| compound | space group | case | expt. | functional | result |
|---|---|---|---|---|---|
| NaCl-type barium selenide | - | biaxially strained by -0.75% in the (001) plane | unstrained BaSe (Fm-3m): volume = 35.94 Å³/atom (diffraction) | PET-MAD-S 1.6+D3(BJ) (machine-learned potential) | volume 35.5 Å³/atom |
| RhCuAl2 | P3m1 | - | - | PBEsol | lowest optical phonon at the zone centre (negative if imaginary) 92.10 cm⁻¹; resistivity from phonons at 300 K (in the basal plane) 11.31 μΩ cm; resistivity from phonons at 300 K (along c) 11.05 μΩ cm; electron-phonon coupling constant λ 0.415; electrons' mean free path at 300 K 9.114 nm |
| Ti₃AlGe | #221 | - | - | r2SCAN | volume 20.1 Å³/atom |
| antifluorite sodium selenide | - | -3% [001] uniaxial strain | unstrained Na2Se (Fm-3m): volume = 26.31 Å³/atom (diffraction) | PET-OMAD-S (machine-learned potential) | volume 25.6 Å³/atom |
| GeC | R-3m | +2.4% uniaxial strain along [0001], other dimensions held | - | PBE+D3 | hole mass (harmonic mean over directions) 0.305 m_e |
| MgZn₂O₃ | #156 | +1.5% [0001] uniaxial strain | MgZn2O3 (alloy, P63mc): band gap = 3.99 eV (film, optical transmission) | GW (G₀W₀@PBE) | theoretical smallest direct gap 2.600 eV |
| Ti₂MoAl₅ | #123 | - | - | PBEsol | volume 15.3 Å³/atom |
| MoSi2-type OsAl₂ | - | (110) in-plane biaxial strain of +1%, no out-of-plane cell relaxation | - | PBEsol | energy relative to the unstrained cell 4.119 meV/atom; mean in-plane stress, positive in tension 4.720 GPa |
| antifluorite potassium sulphide | - | - | a = 7.39 Å (fluorite, X-ray diffraction), density = 1805 kg/m³ (287 K) | PBEsol | lattice constant a 7.317 Å; density 1.869 g/cm³; mean distance to the nearest neighbour 3.168 Å |
| cubic sodium sulphide | - | - | volume = 23.39 Å³/atom (diffraction) | PBE | volume 23.6 Å³/atom |
| Ca₂TeS | #123 | - | - | LDA | mean electron mass 0.29 m_e |
| B32 lithium aluminide | - | - | - | LDA | density of states within about 0.2 eV of the Fermi level 0.180 states/eV per atom; mean Fermi velocity 5.555 10⁵ m/s |